Computed values

RbNaTeCl6 (P312), -2.4% uniaxial strain along [1-100] by r2SCAN → cell volume per atom 33 Å^3/atom
Co₂CuIn (No. 123) by PET-OMat-S (machine-learned potential) (remark: doubtful: it relaxed to a cell whose proportions differ from the given one's by over 8%) → cell volume per atom 13 Å^3/atom
Cd₄SnSe₅ (No. 139), -2% uniaxial deformation along [110] by r2SCAN → cell volume per atom 24 Å^3/atom
ordered Hf₀.₂₅Zr₀.₇₅Ge (No. 8) by r2SCAN → cell volume per atom 19 Å^3/atom
WZ indium monophosphide, +1.5% uniaxial deformation along [11̄00] by PBEsol → cell volume per atom 25 Å^3/atom [experimental value: unstrained InP (F-43m): volume 25.27 Å³/atom (diffraction)]
SnPbSe2 (P63mc) by rVV10 (remark: doubtful: it relaxed to a cell whose proportions differ from the given one's by over 8%) → cell volume per atom 35 Å^3/atom
cubic perovskite strontium ferrate(IV), +1.5% uniaxial deformation along [001] by HISS → cell volume per atom 11 Å^3/atom
Ca₂ZnO₃ (No. 62) by r²SCAN+D3(BJ)-ATM → cell volume per atom 12 Å^3/atom
ScIn₅N₆ (No. 156) by r2SCAN → cell volume per atom 15 Å^3/atom
wurtzite cadmium monoxide by SCAN+rVV10 → cell volume per atom 16 Å^3/atom [experimental value: CdO (Fm-3m): volume 12.94 Å³/atom (diffraction)]
Cr₂Mn (No. 63), +0.8% biaxial strain parallel to (010) by CHGNet 0.3.0 (machine-learned potential) → cell volume per atom 11 Å^3/atom
chalcopyrite copper aluminium ditelluride by PET-OMat-S (machine-learned potential) → cell volume per atom 28 Å^3/atom
W₃Zn₂CdMg₆ (No. 69) by PBEsol → cell volume per atom 17 Å^3/atom
beta-BaZrP₂O₈ by SCAN → cell volume per atom 15 Å^3/atom
NbRh2Al (P4/mmm) by PBEsol → cell volume per atom 14 Å^3/atom
Sc₃Si₂ (No. 127) by HSE06 → cell volume per atom 19 Å^3/atom
C54 TiSi2 (Fddd), +1.6% biaxial strain in the (100) plane by r²SCAN+rVV10 → cell volume per atom 14 Å^3/atom [experimental value: unstrained TiSi2 (Fddd): volume 14.14 Å³/atom (diffraction)]
Rb₂ZnGeSe₄ (No. 121), -1% biaxial strain parallel to (100) by BEEF-vdW → cell volume per atom 30 Å^3/atom
InAl₄SbAs₄ (No. 160), +0.5% biaxial strain parallel to (112̄0) by HSE06 → cell volume per atom 25 Å^3/atom
LaCr₂Si₂C (No. 123), +1% uniaxial deformation along [001] by PBEsol → cell volume per atom 14 Å^3/atom
AgZnInS₃ (No. 8) by PET-OMat-S (machine-learned potential) → cell volume per atom 23 Å^3/atom
As₂S₂Te (No. 160) by r²SCAN+rVV10 → cell volume per atom 23 Å^3/atom
MgZn5Te6 (P3m1) by PBEsol → cell volume per atom 29 Å^3/atom
zinc-blende cadmium(II) selenide (No. 216), +1% biaxial strain parallel to (110) by PET-MAD-S 1.6 (machine-learned potential) → cell volume per atom 29 Å^3/atom [experimental value: unstrained CdSe (P63mc): volume 28.05 Å³/atom (diffraction)]
Ge₃As₄ (No. 227) by PBEsol → cell volume per atom 22 Å^3/atom
Ir₅Pt₃ (No. 123), at p = 7.5 GPa by HSE06 → cell volume per atom 14 Å^3/atom
La₂Zn₂AsSbO₂ (No. 99) by HSE06 → cell volume per atom 20 Å^3/atom
AgBiSe (No. 62) by SOGGA → cell volume per atom 29 Å^3/atom
VZn₂Al (No. 123) by HSE06 → cell volume per atom 14 Å^3/atom
Ba₂LaNbO₆ (No. 87) by HSE06 → cell volume per atom 16 Å^3/atom [experimental value: Ba2LaNbO6 (C2/m): volume 16.10 Å³/atom (diffraction)]
NbWMo (No. 156) by MS-PBEl → cell volume per atom 16 Å^3/atom
Lu2Sc2S3O4 (Amm2) by HSE06 → cell volume per atom 15 Å^3/atom